Calculated properties

r2SCAN+rVV10 predicts that monoclinic As4 Ca1 In2 Sr2 (C2/m) has a bulk modulus of 46 GPa.
r²SCAN gives D022 TaAl<sub>3</sub> (I4/mmm) a bulk modulus of 143 GPa.
r2SCAN+rVV10 gives monoclinic Sn1 Te5 (P2/m) a bulk modulus of 39 GPa.
r2SCAN+rVV10 predicts that orthorhombic Ge4 Sn1 Te5 (Immm) has a bulk modulus of 51 GPa.
r²SCAN predicts that cubic Au1 Mg1 Y1 Zn1 (F-43m) has a bulk modulus of 80 GPa.
r²SCAN gives Heusler GdAg<sub>2</sub>In a bulk modulus of 83 GPa.
r²SCAN predicts that rock-salt MnN (Fm-3m) has a bulk modulus of 204 GPa. Measurements on MnN (I4/mmm) find a bulk modulus of 173 GPa (powder, X-ray diffraction in a diamond anvil cell).
r²SCAN gives rhombohedral Ca2 O6 Sr1 W1 (R3) a bulk modulus of 111 GPa.